When Lu2Sc6MgIr9 [R-3] is calculated with r2SCAN meta-GGA, the ρph(300 K) along the best-conducting direction (r2SCAN) is 2.97 μΩ cm, the resistivity anisotropy ρ_max/ρ_min (r2SCAN) is 1.02, the phonon-limited resistivity at 77 K from the Ziman formula (r2SCAN) is 0.49 μΩ cm, the r2SCAN phonon-limited TCR at 300 K is 0.365 % per K, the Drude relaxation time at 300 K is 84.1 fs and the Drude plasma frequency calculated with r2SCAN is 4.41 eV.
We ran r2SCAN meta-GGA on La4NdO3 [P63/mmc] and found that its V/N is 22.6 Å³ per atom.
We ran DFT (PBEsol) on Y3NS [C2/m] and found that its density is 5.05 g/cc, its signed distance to the hull of all other phases (positive above) is 36 meV per atom and its N(EF) is 0.43 per eV per atom.
When SrTi2O5 [C2] is calculated with r2SCAN meta-GGA, the V/N is 11.7 Å³ per atom. When SrTi2O5 (Cmm2) is measured, the volume is 24.65 Å³/atom (diffraction).
When CsZnP [Cmce] is calculated with HSE06 hybrid DFT, the computed Eg is 1.46 eV.
We ran r2SCAN meta-GGA on Pb3MoO6(1 0 -1) surface [P2_1/m] and found that its surface energy σ is 0.30 J/m^2.
We ran HSE06+D3 on SnSbSeSF [C2/m] and found that its E_f is -0.91 eV per atom.
When ordered InSe0.25S0.75 [P6_3/mmc] is calculated with r2SCAN+rVV10, the density is 4.83 g/cc, the signed distance to the hull of all other phases (positive above) is 12 meV per atom and the cohesive energy is 3.50 eV per atom.
We ran r2SCAN meta-GGA on GaZr2NbO8(1 0 0) surface [I-42m] and found that its surface energy σ is 1.32 J/m^2.
We ran HSE06 hybrid DFT on ordered Mg0.5Zn0.5S [Pmn2_1] and found that its E_f is -1.26 eV per atom.
We ran r2SCAN+rVV10 on LaBi2Te4I(11-20) surface [R3m] and found that its surface energy σ is 0.56 J/m^2.
We ran r2SCAN meta-GGA on Li3Ga3Ge [P-4m2] and found that its bulk modulus B is 52 GPa.
We ran Boltzmann equation in r2SCAN+U on Ba3Ni2O6 [R-3c] (temperature: 300) and found that its mean relative phonon linewidth at 300 K (BTE, r2SCAN+U) is 4.00 % and its κC/(κP + κC) at T = 300 K (r2SCAN+U phonon BTE) is 11.00 %.
When YWN3 [R3c] is calculated with r2SCAN meta-GGA, the V/N is 12.2 Å³ per atom.
We ran Meep, on r2SCAN on LaW2Al4 [I4/mmm] and found that its 365 nm extinction ratio as a wire-grid polarizer is 28.4 dB and its wire grid polarizer transmission (365 nm) is 65 %.
When GaAlO3 [R32] is calculated with r2SCAN meta-GGA, the shear modulus is 129 GPa and the elastic modulus is 330 GPa.
When ordered Sn0.5Si0.5 [F-43m] is calculated with r2SCAN, on the structure from r2SCAN+rVV10, the r2SCAN electronic dielectric constant ε∞ is 14.55.
We ran Boltzmann equation in r2SCAN on CsSn3As3 [Pnma] (temperature: 300) and found that its lattice thermal conductivity (κxx + κyy + κzz)/3 at 300 K (r2SCAN, BTE) is 1.37 W/m-K, its lowest principal lattice thermal conductivity at 300 K from the phonon Boltzmann equation with r2SCAN force constants is 0.24 W/m-K, its ratio of maximum to minimum directional lattice thermal conductivity at 300 K from the Boltzmann transport equation with the r2SCAN functional is 13.30, its mean phonon Γ/ω at 300 K (r2SCAN BTE) is 1.10 % and its relative coherence contribution to the lattice thermal conductivity at 300 K (BTE, r2SCAN) is 4.84 %.
When FeTaO4 (iron(III) tantalate) [Cmmm] is calculated with a learned potential, harmonic, on a structure that the potential relaxed and DFT didn't, the lowest zone-center optical phonon frequency (MLIP, imaginary shown as negative) is 83 cm-1, the ω_max(Γ) (MLIP, no LO-TO splitting) is 830 cm-1, the phonon ω_min over cell-doubling q (ML potential, < 0 if imaginary) is 29 cm-1, the largest imaginary phonon frequency from a machine-learning potential (given as negative, 0 if none) is 0 cm-1, the maximum phonon frequency (machine-learning potential) is 830 cm-1 and the first moment of the normalised phonon DOS from a machine-learned potential is 371 cm-1.
We ran r2SCAN meta-GGA on AgGaSnSiP4 [I-4] and found that its V/N is 21.4 Å³ per atom.
We ran r2SCAN meta-GGA on Tl3InSb2Te2Se4 [P2/m] (remark: without LO-TO splitting) and found that its highest-frequency Γ mode without LO–TO splitting is 221 cm-1.
When Ba4SrFeOs2O12 [R-3m] is calculated with r2SCAN+U, the E_f is -2.40 eV per atom.
We ran Boltzmann equation in PET-MAD, on a structure that the potential relaxed and DFT didn't on NaCdIn3P4 [P3m1] (temperature: 300) and found that its κC/(κP + κC) at 300 K (phonon BTE, ML potential) is 5.47 %, its four-phonon scattering fraction for heat-carrying phonons at 300 K (BTE, MLIP) is 16.0 %, its phonon mean free path at which the normalized cumulative κL reaches 0.5 (BTE with an MLFF, T = 300 K) is 10.3 nm, its a-axis lattice thermal conductivity at 300 K (BTE, machine-learned potential) is 2.54 W/m-K, its κph,b (300 K, MLIP + BTE) is 2.54 W/m-K and its lattice thermal conductivity κL in the c direction at 300 K from the phonon BTE with a machine learning interatomic potential is 0.43 W/m-K.
When ordered SrMg0.75Zn1.25N2 [P3m1] (gap: HSE06, wavelength: 193, period: 100, width: 30, height: 150) is calculated with r2SCAN with the gap of HSE06, with independent particles, the optical constant n of the film at a wavelength of 193 nm is 2.12 and the extinction coefficient κ of the film at a wavelength of 193 nm is 1.16.